| Formula | Symmetry | Case | Method | Remark | Result | lab value |
|---|---|---|---|---|---|---|
| YCo2Sb2 | I4/mmm | - | DFT-LDA | without LO-TO splitting | top zone-centre optical mode 277 1/cm | - |
| orthorhombic Pd1 Si2 Zr2 | Immm, #71 | - | vdW-DF | - | computed electronic band gap 0.0 eV | - |
| trigonal Cr2 N4 Nb1 W1 | P3m1, #156 | (0001) in-plane biaxial strain of +1.6%, no out-of-plane cell relaxation | r²SCAN | doubtful | total energy per atom referenced to zero strain 10.72 meV atom⁻¹ | - |
| orthorhombic Ge2 S1 Sn1 Te2 | Imm2, #44 | - | PET-MAD-S 1.6 (machine-learned potential) | - | volume per atom 27 Å³/atom | - |
| tetragonal Cd1 Cu2 S4 Si1 | I-42m, #121 | - | r²SCAN | - | computed electronic band gap 1.4 eV | Cd1 Cu2 S4 Si1 (orthorhombic, Pmn21): band gap = 2.45 eV |
| rhombohedral C4 Cl3 Co1 O4 Si1 | R3, #146 | - | rVV10 | - | electron band mass 3.52 mₑ | - |
| rhombohedral Be1 Hg1 S4 Zn2 | R3m, #160 | - | GGA-PBEsol | - | orientationally averaged effective hole mass (harmonic average) 0.452 mₑ; G_VRH 30.66 GPa; VRH-averaged elastic modulus E 80.92 GPa; c11 112.0 GPa; c12 49.23 GPa | - |
| Sc2VAsO8 | I-4 | - | GGA-PBEsol | - | electron band mass 3.35 mₑ | - |
| orthorhombic Ba5 Mg1 | Cmmm, #65 | - | r²SCAN | - | volume per atom 56 Å³/atom | - |
| rhombohedral Ag4 As2 Ba1 | R-3m, #166 | - | GGA-PBEsol | - | computed electronic band gap 0.0 eV | - |
| Ag2AuCu5 | Immm | - | EAM (force field) | - | speed of sound (shear waves, polycrystal) 1.533 km s⁻¹; Debye temperature from elastic wave velocities 213.6 K | - |
| monoclinic Hf2 Se4 Te2 Zr1 | Cm, #8 | pressure: 4 GPa | rev-vdW-DF2 | - | volume per atom 24 Å³/atom | - |
| trigonal S5 Se3 Sn2 Zr2 | P3m1, #156 | pressure: 8 GPa | rev-vdW-DF2 | - | computed electronic band gap 0.0 eV | - |
| MoCo3 | P-6m2 | - | HSE | doubtful: it relaxed to a cell whose proportions differ from the given one's by over 8% | near-Fermi-level density of states (DOS, window half-width ≈ 0.2 eV) 0.493 states/eV per atom; spin polarization near the Fermi level -13.99 %; largest single-site spin moment (m_max) 2.257 μB | - |
| LiCd2AlTe4 | I-42m | - | DFT-LDA | - | orientationally averaged effective hole mass (harmonic average) 0.290 mₑ | - |
| monoclinic Pb1 Pd6 Sn1 Zn4 | C2/m, #12 | - | r²SCAN | - | density 10.81 g/cm3; average nearest-neighbor distance ⟨dNN⟩ 2.619 Å; lattice parameter along the a axis 13.51 Å; lattice parameter b 4.403 Å; unit cell dimension c 7.660 Å; ∠(a, c) of the conventional cell 124.3 deg | - |
| triclinic C4H8N10O8 | P-1, #2 | (010) in-plane biaxial strain of +1.6%, no out-of-plane cell relaxation | ωB97X | - | computed minimum direct energy gap 8.714 eV | - |
| cubic Ge1 Mn1 V1 W1 | F-43m, #216 | - | HSE | not the ground state; doubtful | near-Fermi-level density of states (DOS, window half-width ≈ 0.2 eV) 0.458 states/eV per atom; avg. Fermi velocity vF 6.617 10⁵ m/s | - |
| tetragonal Ni1 Ta3 W2 | P4/mmm, #123 | - | EAM (force field) | - | lowest zone-center optical phonon frequency (negative if imaginary) 76.37 1/cm | - |
| tetragonal Fe3B (triiron boride) | I-42m, #121 | ε_biax = +3% in the (001) plane | HISS | - | near-Fermi-level density of states (DOS, window half-width ≈ 0.4 eV) 0.244 states/eV per atom; spin polarization near the Fermi level -25.37 %; largest single-site spin moment (m_max) 3.050 μB | - |
| tetragonal Co1 Cu6 Pt1 | P4/mmm, #123 | (001) in-plane biaxial strain of +2.4%, no out-of-plane cell relaxation | DFT-LDA | - | near-Fermi-level density of states (DOS, window half-width ≈ 0.2 eV) 0.821 states/eV per atom; spin polarization near the Fermi level -60.97 %; largest single-site spin moment (m_max) 1.431 μB | - |
| Ga4Al2PSb5 | R3 | -1.5% biaxial strain in the (10-10) plane | HSE | - | computed minimum direct energy gap 0.625 eV; total energy per atom referenced to zero strain 5.230 meV atom⁻¹; half-trace of the in-plane stress tensor (compression negative) -1.928 GPa | - |
| orthorhombic InSb (indium monoantimonide) | Cmcm, #63 | ε_biax = -1% in the (100) plane | DFT-LDA | - | volume per atom 27 Å³/atom | unstrained InSb (F-43m): volume = 34.12 Å³/atom (diffraction) |
| MgAu2Ga | P63/mmc | - | HSE | - | computed electronic band gap 0.0 eV | - |
| tetragonal Ga2 Ir1 Mn2 Ni3 | P-4m2, #115 | - | GGA-PBEsol | - | incompressibility 194 GPa | - |
| monoclinic Ag3 Rb1 S2 | C2/m, #12 | - | HSE | - | computed minimum direct energy gap 1.277 eV | - |
| SnPt2SSe5 | P3m1 | -3.6% biaxial strain in the (0001) plane | r2SCAN+D3(BJ) | - | computed electronic band gap 0.8 eV | - |
| tetragonal Ag2 Al5 Ti1 | I4/mmm, #139 | - | r²SCAN | - | c33 138.7 GPa; c44 67.29 GPa; VRH Poisson's ratio 0.251; longitudinal wave velocity of the polycrystalline aggregate 6.110 km s⁻¹; speed of sound (shear waves, polycrystal) 3.522 km s⁻¹; Debye temperature from elastic wave velocities 462.1 K | - |
| triclinic C12H10CuN12 | P-1, #2 | ε_biax = -1.5% in the (001) plane | rVV10 | - | largest single-site spin moment (m_max) 0.615 μB; total energy per atom referenced to zero strain 0.446 meV atom⁻¹; half-trace of the in-plane stress tensor (compression negative) -0.482 GPa | - |
| tetragonal Ir2 Nb1 Ru1 | P4/mmm, #123 | - | HSE12 | - | computed electronic band gap 0.0 eV | - |
| trigonal S1 Te7 Ti2 W2 | P3m1, #156 | - | r2SCAN+rVV10 | - | density 7.478 g/cm3; average nearest-neighbor distance ⟨dNN⟩ 2.703 Å; lattice parameter along the a axis 3.581 Å; unit cell dimension c 27.77 Å; average of the 6 shortest interatomic distances from the Ti site 2.751 Å | - |
| rhombohedral In2 Ni3 Sn3 | R-3m, #166 | - | DFT-LDA | - | lowest zone-center optical phonon frequency (negative if imaginary) -98.14 1/cm | - |